First-principles data

Crystal  Space group  Case  Theory  Remark  Result  observed
TeO3  R-3c, no. 167  -  MS-B86bl  -  cell volume per atom 12 Å³ per atom  volume = 11.35 Å³/atom (diffraction)
Ba2SrAs2  P-3m1  -  N12  doubtful: the gap is so narrow that the bands may be inverted  electron effective mass 0.35 m0  -
Fr2AgAsCl6  Fm-3m, no. 225  under biaxial strain of -1.2% in the (001) plane  PBEsol  -  total (electronic + ionic) dielectric constant 14  -
W3Rh  Fm-3m, no. 225  -  BEEF-vdW  without LO-TO splitting  highest phonon wavenumber at q = 0 (without LO–TO splitting) 172 cm⁻¹  -
AgCuIn2S4  I-4, no. 82  -  r2SCAN  -  ΔH_f -0.6 eV/atom  -
LaMgPtGe2  I-4m2, no. 119  -  r2SCAN  -  mass density 8.342 g/cm3; mean nearest-neighbor separation 2.700 angstrom; unit-cell edge length a 4.253 angstrom; lattice parameter c 11.08 angstrom; average La-site bond length (16 nearest neighbors) 3.376 angstrom  -
HfMo2C2N  P3m1  -  r2SCAN  -  mass density 10.11 g/cm3; mean nearest-neighbor separation 2.146 angstrom; unit-cell edge length a 3.206 angstrom; lattice parameter c 7.536 angstrom; average Mo-site bond length (6 nearest neighbors) 2.250 angstrom  -
BaLaPd2Sb2  P-3m1, no. 164  -  HSE06  -  cell volume per atom 28 Å³ per atom  -
ZnTe  F-43m  +4.5% shear strain between [001] and [110]  bond-order (force field)  -  E_strained − E_unstrained 4.527 meV atom⁻¹; σ_shear 1.163 GPa  -
KSrCO3F  P-6m2, no. 187  -  AM05  -  calculated lowest direct band-gap energy E_dir 4.266 eV  optical gap = 6.36 eV (single crystal, UV transmission cut-off wavelength)
MgGa2Se2Te2  C2, no. 5  under biaxial strain of +2% in the (100) plane  r2SCAN+D3(BJ)  -  calculated lowest direct band-gap energy E_dir 1.923 eV  -
BaLu2Se3  P-3m1  -  r2SCAN  -  bulk modulus B 67 GPa  -
CaVZnF6  P312, no. 149  -  HSE06  -  calculated E_gap 2.9 eV  -
TaZnAl2  I4/mmm, no. 139  -  PBEsol  -  elastic stiffness coefficient c13 67.62 GPa; elastic stiffness coefficient c33 276.0 GPa; elastic stiffness coefficient c44 101.7 GPa; orientationally averaged unscreened plasma frequency 4.117 eV; Drude ħω_p (ab-plane component) 4.239 eV; Drude ħω_p (c-axis component) 3.862 eV  -
Ga3AlP2As2  R3m, no. 160  (11-20) plane strained biaxially by +3%, remaining dimensions unchanged  HSE06  -  calculated E_gap 1.5 eV  -
La2Al2SeS3  Cm, no. 8  -  BEEF-vdW  -  ΔH_f -1.5 eV/atom  -
PbSnSSe  R3m  -  HSE06  doubtful: the gap is so narrow that the bands may be inverted  harmonic average of the effective mass of holes over crystal directions 0.089 m0  -
MgZr3  I4/mmm, no. 139  -  HSE06  -  softest optical mode frequency at q = 0 (negative if unstable) 72.73 cm⁻¹  -
ordered Mg0.5Hg0.5F2  P4/mmm, no. 123  -  HSE12s  -  calculated lowest direct band-gap energy E_dir 4.717 eV; optical transition energy (median) 14.33 eV  -
Ag2SO2  Fdd2, no. 43  -  HSE06  doubtful  calculated E_gap 0.6 eV  -
Ti3MnFe2  P4/mmm, no. 123  at a pressure of 4 GPa  PBEsol+DMFT  -  long-time d-shell moment in the paramagnet (maximum over sites) 0.441 Bohr magnetons; largest instantaneous d-electron local moment 1.920 Bohr magnetons; quasiparticle mass renormalization 1.403  -
K2AgIrCl6  P-3m1, no. 164  -  PET-OMat-S (machine-learned potential)  -  cell volume per atom 29 Å³ per atom  -
BaMgTe2  R3m, no. 160  -  PBEsol  -  bulk modulus B 39 GPa  -
wurtzite BeSe  -  under biaxial strain of +3% in the (11-20) plane  HSE06  -  calculated E_gap 4.0 eV  unstrained BeSe (F-43m): band gap = 4.0 eV
PtAu  R-3m  -  RPA@r2SCAN  -  ΔH_f 0.0 eV/atom  -
Ba2CoZnO2Se2  P3m1, no. 156  -  HLE17  not the ground state  net spin moment 0.4 Bohr magnetons per atom  -
Ba2Zn4Bi3P  C222, no. 21  under biaxial strain of -1.5% in the (001) plane  PBEsol  -  softest optical mode frequency at q = 0 (negative if unstable) 45.76 cm⁻¹  -
Pb2ZnSnSe4  P2/m  -  HSE06  -  cell volume per atom 26 Å³ per atom  -
CuPN2  I-42d, no. 122  ε_[001] = +2.4%, uniaxial  HSE06  -  calculated E_gap 3.5 eV  -
ordered CdS0.2Se0.8  I-4, no. 82  -  HISS  -  calculated lowest direct band-gap energy E_dir 1.983 eV  -
NaBaAgSnS4  I-4  -  r2SCAN  -  unit-cell edge length a 7.122 angstrom; lattice parameter c 8.153 angstrom; mass density 4.137 g/cm3; mean nearest-neighbor separation 2.585 angstrom; shortest bond length from Ba to its first coordination sphere 3.343 angstrom; longest Ba bond length in the first coordination shell 3.367 angstrom  -
BeZnSe2  P-4m2, no. 115  -  LDA  -  mean electronic dielectric constant ε_∞ 6.704; direction-averaged n(0) 2.589; optical birefringence (extraordinary minus ordinary) 0.017  -